Formula & Symmetry & Case & Theory & Remark & Volume [Å³/atom] & experiment \\
\hline
ordered ScGa0.5Al0.5O3 & R3 & - & r2SCAN & - & 10.4 & - \\
SnWO5 & Pmn21 & -1.5% uniaxial strain along [100] & PBE & - & 14.4 & - \\
TiV4C3 & P63/mmc & at 5 GPa & PET-OMat-S (machine-learned potential) & - & 10.6 & - \\
Ba3SnS4 & Pm-3m & - & MACE-MPA-0 (machine-learned potential) & - & 31.7 & - \\
ordered LuTa0.5Nb0.5O4 & P2 & - & MACE-MPA-0 (machine-learned potential) & - & 12.1 & - \\
TaNb3Si3Ge & Pm & - & PET-MAD-S 1.6 (machine-learned potential) & - & 16.3 & - \\
ordered AlSe0.5S0.5 & P63mc & - & PET-MAD-S 1.6+D3(BJ) (machine-learned potential) & - & 23.3 & - \\
ordered Sr0.5Ca0.5MnO3 & P4/mmm & - & CHGNet 0.3.0 (machine-learned potential) & not the ground state & 11.3 & - \\
AlTaO4 & P2/c & - & PBEsol & - & 10.1 & AlTaO4 (C2/m): volume = 11.73 Å³/atom (diffraction) \\
GaAs & - & - & PBE & - & 23.7 & volume = 22.59 Å³/atom (diffraction) \\
ordered PdGe0.5Si0.5 & P21/m & - & PBE & - & 15.9 & - \\
ordered Ge0.25Si0.75O2 & P3 & +0.8% uniaxial strain along [0001] & MACE-MPA-0 (machine-learned potential) & - & 16.8 & - \\
LiYCu4 & F-43m & - & MACE-MPA-0 (machine-learned potential) & - & 15.6 & - \\
Ga2S2Te & I41md & +2.4% biaxial strain in the (001) plane & r2SCAN+D3(BJ) & - & 26.3 & - \\
Cr2SiO4 & Fddd & - & PBE & - & 11.3 & volume = 10.89 Å³/atom (diffraction) \\
orthorhombic YCrO3 & - & - & MACE-MPA-0 (machine-learned potential) & not the ground state & 11.5 & - \\